Simulation summary

With DFT (r2SCAN), we obtain for YbBiO2I (P21/m) a mean atomic volume of 22.9 Å³/atom. With DFT (r2SCAN), we obtain for the Nb-Ga-Al compound NbGaAl (#63) a mean atomic volume of 16.2 Å³/atom. With DFT (r2SCAN), we obtain for Dy3SbO3 (#12) a mean atomic volume of 18.4 Å³/atom. Calculations on the Mg-Rh-Pd-Au compound Mg4Rh2PdAu (#166) with DFT (r2SCAN) yield a mean atomic volume of 15.4 Å³/atom. Calculations on Rb2GdInO4 (P-3m1) with DFT (r2SCAN) yield a mean atomic volume of 16.6 Å³/atom. Calculations on K3HF2 (#71) with DFT (r2SCAN) yield a mean atomic volume of 19.8 Å³/atom. With r2SCAN+U, we obtain for KLiCeI5 (potassium lithium cerium iodide) (#15) a mean atomic volume of 45.5 Å³/atom. With DFT (r2SCAN), we obtain for the V-Cr-Pd compound VCrPd4 (#123) a mean atomic volume of 14.4 Å³/atom. Calculations on YRhSn (Pnma) with DFT (r2SCAN) yield a mean atomic volume of 21.2 Å³/atom. Calculations on Sc3ZrC2Te2 (#156) with DFT (r2SCAN) yield a mean atomic volume of 18.3 Å³/atom. Calculations on Na4Y3NpSe8 (R-3m) with r2SCAN+rVV10 yield a mean atomic volume of 25.5 Å³/atom. With DFT (r2SCAN), we obtain for Ca3LaAg2 (Pmc21) a mean atomic volume of 30.7 Å³/atom. Calculations on disodium tetratellurite (#2) with DFT (r2SCAN) yield a mean atomic volume of 15.6 Å³/atom. Measurements on Na2Te4O9 (Pccn) find a volume of 15.48 Å³/atom (298 K, diffraction). Calculations on the Ti-Ru compound Ti5Ru3 (#123) with DFT (r2SCAN) yield a mean atomic volume of 14.9 Å³/atom. With r2SCAN+rVV10, we obtain for Na2Pb3ThTe6 (sodium lead thorium telluride) (#12) a mean atomic volume of 33.6 Å³/atom. With r2SCAN+U, we obtain for MnP2O7 (#2) a mean atomic volume of 12.1 Å³/atom. Calculations on MgFe2P2 (magnesium iron phosphide) (#139) with DFT (r2SCAN) yield a mean atomic volume of 12.9 Å³/atom. With r2SCAN+rVV10, we obtain for L-cysteine form I (C3H7NO2S) a mean atomic volume of 9.2 Å³/atom. When C3H7NO2S (P212121) is measured, the volume is 9.40 Å³/atom (30 K, diffraction). Calculations on Hf4C2BiSb (#187) with DFT (r2SCAN) yield a mean atomic volume of 17.7 Å³/atom. Calculations on In2GaSnSe6 (indium gallium tin selenide) (#15) with r2SCAN+rVV10 yield a mean atomic volume of 27.2 Å³/atom. Calculations on C26H16CuN4O4 (#2) with r2SCAN+rVV10 yield a mean atomic volume of 10.3 Å³/atom. Calculations on Cs2NpBr4F2 (#12) with r2SCAN+rVV10 yield a mean atomic volume of 32.3 Å³/atom. Calculations on Ra2ScAmO6 (radium scandium americium oxide) (#225) with DFT (r2SCAN) yield a mean atomic volume of 15.6 Å³/atom. Calculations on MnSc2PuO8 (manganese scandium plutonium oxide) (#65) with DFT (r2SCAN) yield a mean atomic volume of 11.8 Å³/atom.